Cs2PbSnF6 (#146) by r2SCAN+rVV10 => volume 21.4 Å³/atom
Ba4AlSi3 (C2/m) by r2SCAN, from the Fermi surface => mean plasma frequency 1.50 eV
W2ReOs4BeB2 (#127) by r2SCAN => volume 12.1 Å³/atom
zinc bromide (ZnBr2) (#92) by r2SCAN => net magnetic moment 0.00 μB/atom
Ti3InN (#221) by r2SCAN+rVV10 => density 6.18 g/cm³, energy above competing phases 27 meV/atom, cohesive energy 5.45 eV/atom, states at Fermi level 0.45 per eV per atom; vs observed: density = 6.15 g/cm³ (cubic, X-ray density)
zinc indium selenide (ZnIn2Se4) (#160) by HSE06 => calculated least direct gap 0.73 eV; vs observed: ZnIn2Se4 (alloy, I-42m): smallest direct gap = 1.82 eV
ZrPtP (#62), wavelength: 633, thickness: 10 by PBEsol => least plasma energy over polarisations 2.59 eV, reflectance at 633 nm 50 %, plasmonic quality −ε1/ε2 at 633 nm 0.00, lightness L* 76, redness a* -1, yellowness b* 1
InAlO3 (#160) by optB86b-vdW => volume 11.1 Å³/atom
ZrCl4 (Pca21) by r2SCAN+rVV10 => density 2.85 g/cm³, energy above competing phases -430 meV/atom, cohesive energy 4.41 eV/atom; vs observed: ZrCl4 (P2/c): cohesive energy = 4.28 eV per atom (heats of formation); ZrCl4 (phase not stated): density = 2.8 g/cm³ (monoclinic)
YAu2 (#139) by r2SCAN => width of the hyperbolic range of photon energy 0.00 eV, chroma C* 11, lightness L* 78, redness a* -1, yellowness b* 11, least plasma energy over polarisations 4.80 eV
Sr3Hg2 (P4/mbm) by r2SCAN, for the best-conducting or the mean polarisation => energy of the lowest plasmon for the best-conducting or the mean polarisation 4.00 eV
AlSbI6 (#12) by r2SCAN+D4 => density 4.31 g/cm³, energy above competing phases 2 meV/atom; vs observed: AlSbI6 (monoclinic): density = 4.39 g/cm³ (calculated from X-ray cell)
LiBiS2 (#12) by r2SCAN+rVV10 => volume 21.3 Å³/atom
Cs4Cu2PdS6 (C2/m) by r2SCAN => density 3.80 g/cm³, cohesive energy 3.35 eV/atom
Sr2H2(BH4)I (R3m) by r2SCAN => volume 16.9 Å³/atom
PbSc2S4 (#62) by r2SCAN+rVV10 => net magnetic moment 0.00 μB/atom
Mg3N (#194) by phonons alone in PBEsol, at 300 K => mean free path of electrons at 300 K 12.1 nm
ZrCrB4 (Cmmm) by r2SCAN => formation energy -0.72 eV/atom
Cs2NaSbCl6 double perovskite (#225) by G0W0 with spin-orbit coupling => calculated band gap 5.06 eV
Ca2N (P-3m1) by PBEsol => density 2.24 g/cm³, states at Fermi level 0.28 per eV per atom
Sr3BiBr3 (#221) by r2SCAN => density 4.35 g/cm³, energy above competing phases 15 meV/atom, cohesive energy 3.63 eV/atom
Cd2SnS4 (#121) by r2SCAN => net magnetic moment 0.00 μB/atom
AgAu (P-6m2) by anisotropic Eliashberg theory in PBEsol => superconducting temperature by anisotropic Eliashberg theory 0.0 K
KNaB2O4 (#146) by r2SCAN => electronic permittivity 2.34, lowest optical vibration 68 cm⁻¹, highest vibration at Γ, with the longitudinal shift 1559 cm⁻¹, polar coupling factor 1/ε∞ − 1/ε0 0.281